Simulation summary

Compound	Space group	System	lab value	Method	Remark	Result
Ca1 Co1 N2 Sr1	C2/m, no. 12	-	-	Boltzmann equation in r2SCAN	-	fraction of the phonon thermal conductivity carried by interband tunneling at 300 K (r2SCAN BTE) 2.81 %; average frequency-normalised phonon broadening at 300 K at the r2SCAN level 2.1 %
B1 Cu1 S6 Si2	I-42d, no. 122	-	-	r²SCAN	-	G-modulus 41 GPa; Young's modulus of elasticity 101 GPa
Ni3Be2Zn	P-3m1	-	-	r²SCAN	-	cell volume per atom 9.8 A^3/atom
Ni2Al3Ge	Pn-3m	(111) surface, no spin	-	r²SCAN	-	WF 4.48 eV
Ag6 Ge6 P12 Pb1 Si2 Sn1	Cm, no. 8	-	-	r²SCAN	-	cell volume per atom 20.2 A^3/atom
Bi2 S2 Se1	R-3m, no. 166	-	-	the study of doping limits (r2SCAN+rVV10, against HSE06's band edges)	-	p-type doping limit relative to the valence band maximum 0.37 eV; n-type doping limit below the CBM -0.18 eV
Ge2 O6 Pd1	P42/mnm, no. 136	-	-	HSE06	-	cell volume per atom 9.6 A^3/atom
Bi2Te3	Fddd	temperature: 600, bands: hse06, doping: 19	-	Boltzmann transport in two models of scattering (r2SCAN's bands fitted to HSE06's, with spin-orbit coupling)	-	dual-sign Seebeck coefficient at 600 K -122 μV/K
Ag1 Cd1 Cs4 Sb1 Sn1	Cm, no. 8	-	-	r2SCAN+rVV10	-	crystallographic density Dx 4.82 g/cm3; decomposition energy ΔEd (compound minus competing phases) 24 meV atom⁻¹; cohesive energy 2.13 eV atom⁻¹
Ge2 Y1	Cmcm, no. 63	-	-	r²SCAN	-	compression modulus 79 GPa
O8 Ta1 Y1 Zr2 (21-1)	P2/c, no. 13	-	-	r²SCAN	-	surface energy γ 0.88 J m⁻²
Cu4 O11 Pr4	P2/m, no. 10	-	-	r2SCAN+U	4f moments left out	maximum atomic magnetic moment μ_max 0.82 Bohr magnetons; magnetic polarization J 0.00 T; energy of the lowest non-ferromagnetic order relative to the ferromagnetic state -152.8 meV per magnetic atom
Al3 C3 Th1	P63/mmc, no. 194	-	-	r2SCAN, for the best-conducting or the mean polarisation	above a zero of ε1 at 1.04 eV that is too damped to count	energy ħω_pl of the lowest plasma resonance (highest-conductivity or mean polarisation) 16.86 eV
Ge2 S1 Se1	P21/m, no. 11	carriers: electrons	-	HSE06 with spin-orbit coupling where it matters, over all directions	-	electron band mass 0.48 m_e
Ag4 Au1 Sr1 (10-11)	P-6m2, no. 187	-	-	r²SCAN	-	surface energy γ 0.88 J m⁻²
Li2Ta2OSF8	P4/n	-	-	r2SCANh, of the electrons alone, at long wavelengths	-	double refraction 0.351; refractive index 1.596
GeSe2	Fdd2	-	-	r2SCAN+rVV10	-	compression modulus 21 GPa
Ba2OsIr3B4	P-4m2	-	-	r²SCAN	-	compression modulus 106 GPa
Ca1 H6 Ru1 Sc1	F-43m, no. 216	-	-	r²SCAN	-	formation energy from the elements -0.56 eV atom⁻¹
S6 V3 W1	P6322, no. 182	-	-	r2SCAN+rVV10	-	cell volume per atom 16.4 A^3/atom
As4 Be1 Sn2 Zn1	I-4, no. 82	-	-	HSE06 with spin-orbit coupling, on the junction's k-mesh	-	theoretical band gap of the junction material with spin-orbit coupling 1.02 eV
rhombohedral LaAlO3	R-3c	temperature: 300	thermal conductivity = 0.32 W/(cm K) (single crystal, substrate at superconducting YBCO bolometer operating temperature), thermal conductivity = 9 W/(m K) (295 K)	Boltzmann equation in PET-MAD, on a structure that the potential relaxed and DFT didn't	-	relative coherence contribution to the lattice thermal conductivity at 300 K (BTE, machine-learned potential) 6.86 %; Γ_4ph/Γ_total of heat-carrying modes (300 K, BTE, ML potential) 6.3 %; mean free path above which phonons carry half of the heat at 300 K (Boltzmann transport, machine-learned potential) 5.2 nm; κ_lat (a axis, 300 K, MLIP-BTE) 11.27 W/mK; lattice contribution to the thermal conductivity along b at 300 K (Boltzmann transport, ML interatomic potential) 11.27 W/mK; lattice thermal conductivity along the c axis at 300 K (BTE, MLIP) 12.98 W/mK
F2 O10 Pb1 Ta3 Te1 Tl1	Cmc21, no. 36	-	-	HSE06	-	theoretical Eg (direct) 5.06 eV
KNb3O6F3	C2	-	-	PBEsol	-	compression modulus 144 GPa
Hg3 Mo1 O6	Ia-3, no. 206	-	-	r2SCAN+U	-	crystallographic density Dx 8.43 g/cm3; decomposition energy ΔEd (compound minus competing phases) 140 meV atom⁻¹
Ga3AlO6	R-3	-	-	r²SCAN	-	cell volume per atom 9.3 A^3/atom
B4 Re1 Ru1	P-6m2, no. 187	-	-	Meep, on r2SCAN	-	ER of the wire-grid polarizer (WGP) at 248 nm 39.7 dB; wire-grid transmittance T at λ = 248 nm 41 %
Ag1 O2 Y1	P63/mmc, no. 194	-	-	HSE06	-	theoretical bandgap 3.85 eV
Bi1 K1 Ni2 Sb2 Zr2	P3m1, no. 156	temperature: 300	-	r²SCAN	-	lattice contribution to the c-axis thermal conductivity at 300 K from Boltzmann transport theory at the r2SCAN level 1.25 W/mK
Al1 Ga1 Ru1	P4/mmm, no. 123	-	-	r²SCAN	-	magnetization M 0.00 μB/atom
TaNiB	Pnma	-	-	r²SCAN	-	theoretical bandgap 0.00 eV
(OF2)(SF6)	P21	-	-	the Bethe-Salpeter equation for an X-ray absorption spectrum (on r2SCAN's bands)	-	O K-edge XANES first-peak cross section (BSE) 10.12 Mb